Simulation summary

compound, space group, system, functional, cell volume per atom [Å^3/atom], observed
monoclinic Cu5O4Y, P2/c, -, r2SCAN, 13.9, -
3R-AgNiO2, R-3m, -, r2SCAN, 11.3, volume 11.45 Å³/atom (diffraction)
K8Sr2W4ReO20(AsO4), P1, no spin, HSE06, 19.8, -
monoclinic Al2HfSe5, C2/m, -, r2SCAN+rVV10, 25.9, -
monoclinic Au3MoP2, Cm, -, r2SCAN+rVV10, 16.1, -
monoclinic BaHfNi2O6, Pm, -, r2SCAN+U, 12.7, -
tetragonal Fe2MnRu, P4/mmm, -, r2SCAN, 12.7, -
orthorhombic Cl6PtW, Pmmm, -, r2SCAN+rVV10, 26.9, -